Benchmark for C6H4O2NBr (P-1)

Volume: calculated: r2SCAN+rVV10 11.28 Å³/atom | expt.: 11.70 Å³/atom (100 K, diffraction)